Computed values

compound & space group & system & method & remark & result & measured \\
\hline
tetragonal Sc$_{2}$AlGaAs$_{4}$ & P4/mmm, No. 123 & - & GGA-PBE & - & mean atomic volume 20.4 A^3/atom & - \\
orthorhombic LaTiNSe$_{2}$ & I2$_{1}$2$_{1}$2$_{1}$, No. 24 & - & GGA-PBEsol & doubtful & N(E) within ~0.2 eV of E$_{F}$ 0.241 states/eV per atom & - \\
rhombohedral NiO (nickel oxide) & R$\bar{3}$m, No. 166 & +2% (0001) biaxial strain & PET-OMat-S (machine-learned potential) & - & E(ε) − E(0) 7.068 meV atom⁻¹; average of the two in-plane principal stresses (tension taken as positive) 6.190 GPa & - \\
B1 silver chloride & - & strained +1.12% in shear between [110] and [001] & GFN1-xTB (tight binding) & - & calculated direct band gap 3.135 eV & unstrained AgCl (Fm-3m): smallest direct gap 5.15 eV \\
ordered Rb$_{0.5}$K$_{1.5}$Se & P6/mmm & - & PET-OMAD-S (machine-learned potential) & - & ΔH$_{f}$ -0.82 eV per atom & - \\
rhombohedral In$_{3}$Ga$_{2}$P$_{5}$ & R3m, No. 160 & -4.5% (0001) biaxial strain & SevenNet-0 (machine-learned potential) & - & E(ε) − E(0) 34.97 meV atom⁻¹; average of the two in-plane principal stresses (tension taken as positive) -5.354 GPa & - \\
Sc2AsN & Cm & - & revTPSS & - & calculated bandgap energy 1.05 eV & - \\
tetragonal Al$_{3}$As$_{2}$Sb & I$\bar{4}$m2, No. 119 & - & PET-MAD-S 1.6 (machine-learned potential) & - & Voigt–Reuss–Hill shear modulus 35.22 GPa; E$_{Hill}$ 88.64 GPa; C$_{11}$ 113.1 GPa; C$_{12}$ 24.41 GPa; C$_{13}$ 45.53 GPa; C$_{33}$ 93.23 GPa & - \\
B2 PdMg & - & - & MACE-MPA-0 (machine-learned potential) & - & ΔH$_{f}$ -0.74 eV per atom & - \\
monoclinic SiSn & Cm, No. 8 & +2% (010) biaxial strain & GGA-PBEsol & - & lattice parameter a 14.39 Å; unit-cell edge length b 4.156 Å; unit cell dimension c 7.465 Å; density 4.432 g/cm³; avg. NN distance r$_{NN}$ 2.538 Å; d$_{min}$(Si–first shell) 2.437 Å & - \\
monoclinic CsRbGe$_{2}$Cl$_{6}$ & Pm, No. 6 & +1.6% strain applied along the [100] axis & r²SCAN & doubtful & hole conductivity effective mass (directional harmonic mean) 2.344 m_e & - \\
monoclinic FeZn$_{13}$ & C2/m, No. 12 & +1% (001) biaxial strain & GGA-PBE & - & N(E) within ~0.4 eV of E$_{F}$ 0.315 states/eV per atom; spin polarisation near the Fermi level -13.41 %; largest local magnetic moment (spin contribution) 0.831 Bohr magnetons; average of the two in-plane principal stresses (tension taken as positive) 1.430 GPa & - \\
trigonal GeSi$_{5}$C$_{5}$Sn & P3m1, No. 156 & - & MACE-MPA-0 (machine-learned potential) & - & frequency of the lowest Γ-point optical mode (negative values denote imaginary frequencies) 66.55 cm-1 & - \\
zinc-blende AlP & F-43m & +1.2% biaxial strain in the (110) plane & SevenNet-l3i5+D3(BJ) (machine-learned potential) & - & frequency of the lowest Γ-point optical mode (negative values denote imaginary frequencies) 398.1 cm-1 & - \\
cubic CaWO$_{3}$ & Pm$\bar{3}$m, No. 221 & - & DFT-LDA & doubtful: it includes the strain energy of another functional's geometry & ΔH$_{f}$ -2.67 eV per atom & - \\
AsBrZn$_{2}$ & P3m1 & - & MACE-MPA-0 (machine-learned potential) & - & ΔH$_{f}$ -0.42 eV per atom & - \\
Pt4S3Se5 & P3m1 & -2.4% biaxial strain in the (0001) plane, other dimensions held & PBE+D3(BJ) & - & N(E) within ~0.4 eV of E$_{F}$ 0.217 states/eV per atom; E(ε) − E(0) 19.27 meV atom⁻¹; average of the two in-plane principal stresses (tension taken as positive) -7.138 GPa & - \\
zinc-blende indium phosphide & - & - & HSE & - & calculated direct band gap 1.070 eV & band gap 1.34 eV (cubic, 293 K) \\
Sr2TiRuO6 & I4/m & -3.6% biaxial strain in the (100) plane & GGA-PBE & - & calculated bandgap energy 0.00 eV & - \\
rhombohedral CuNbO$_{3}$ & R$\bar{3}$c, No. 167 & at 6 gigapascals & BLYP & - & calculated bandgap energy 0.39 eV & CuNbO3 (C2/m) at ambient pressure: band gap 2.0 eV (approximate value) \\
fcc iridium & Fm$\bar{3}$m, No. 225 & - & r²SCAN & doubtful & mean atomic volume 14.3 A^3/atom & volume 14.15 Å³/atom (diffraction) \\
trigonal B$_{3}$PAsSb & P3m1, No. 156 & - & PBEsol+D3(BJ) & - & ΔH$_{f}$ 0.06 eV per atom & - \\
SrSnO3 & Pm-3m & on the lattice of BaSnO3 & GGA-PBE & - & avg. NN distance r$_{NN}$ 2.264 Å; mean bond length between the Sr site and its 12 nearest neighbours 2.957 Å & - \\
double perovskite barium nickel tungstate & - & strained +2.25% in shear between [110] and [001] & GGA-PBEsol & - & avg. NN distance r$_{NN}$ 2.125 Å; d$_{min}$(Ba–first shell) 2.815 Å; maximum first-shell Ba–neighbour separation r$_{max}$ 2.861 Å & - \\
tetragonal LaNi$_{2}$Ge$_{2}$ & I4/mmm, No. 139 & - & DFT-LDA & - & mean atomic volume 16.6 A^3/atom & - \\
orthorhombic Bi$_{2}$CoAlO$_{6}$ & Pmm2, No. 25 & -2.4% (001) biaxial strain & rev-vdW-DF2 & not the ground state & largest local magnetic moment (spin contribution) 2.811 Bohr magnetons; E(ε) − E(0) 12.67 meV atom⁻¹; average of the two in-plane principal stresses (tension taken as positive) -6.680 GPa & - \\
CdCl2-type cobalt chloride & R$\bar{3}$m, No. 166 & -1.6% strain applied along the [11$\bar{2}$0] axis & vdW-DF-C09 & - & largest local magnetic moment (spin contribution) 2.462 Bohr magnetons; E(ε) − E(0) 0.598 meV atom⁻¹; axial stress under uniaxial loading (tensile positive) -0.735 GPa & unstrained CoCl2 (R-3m): ordered moment 3 μB (for Co, neutron diffraction) \\
monoclinic Ni$_{4}$Cd$_{3}$Si$_{3}$ & Pm, No. 6 & +0.8% (100) biaxial strain & GGA-PBEsol & - & mean atomic volume 14.6 A^3/atom & - \\
Y2In3AlN6 & Cm & - & mBJ & - & average electron effective mass 0.16 m_e & - \\
hexagonal HfRu$_{3}$AlN$_{3}$ & P$\bar{6}$m2, No. 187 & - & LAK & doubtful: it includes the strain energy of another functional's geometry & ΔH$_{f}$ -0.30 eV per atom & - \\
rhombohedral In$_{2}$NP & R3m, No. 160 & - & GGA-PBEsol & - & mean atomic volume 20.1 A^3/atom & - \\
tetragonal In$_{2}$SbBi & P4mm, No. 99 & at 3 gigapascals & PBE+D3(BJ) & - & mean atomic volume 26.7 A^3/atom & - \\